Computed values

[DFT (r2SCAN)] zinc blende AlN: mean atomic volume = 10.4 Å^3/atom [experiment: AlN (P63mc): volume = 10.43 Å³/atom (diffraction)]
[r2SCAN+D3(BJ)-ATM] CaSr3S4 (space group P4/mmm, No. 123), biaxially strained by +1.5% in the (100) plane: mean atomic volume = 26.7 Å^3/atom
[HSE12s] Mo2AuC (space group R3m, No. 160): mean atomic volume = 13.6 Å^3/atom
[DFT (r2SCAN)] hexagonal FeGe (space group P6/mmm, No. 191), biaxially strained by +3% in the (10-10) plane: mean atomic volume = 15.4 Å^3/atom [experiment: unstrained FeGe (P213): volume = 12.89 Å³/atom (diffraction)]
[DFT-PBEsol] CaNb2O6 (space group C2/m, No. 12): mean atomic volume = 13.6 Å^3/atom [experiment: CaNb2O6 (Pbcn): volume = 12.41 Å³/atom (diffraction)]
[DFT-PBEsol] SnGe6S3Te4 (space group Cm, No. 8): mean atomic volume = 24.1 Å^3/atom
[PBE0-1/3] CdZnSeTe (space group I2_12_12_1, No. 24), at p = 8 GPa: mean atomic volume = 25.4 Å^3/atom
[DFT (r2SCAN)] MoZrTa2Si2 (space group Fmm2, No. 42): mean atomic volume = 16.4 Å^3/atom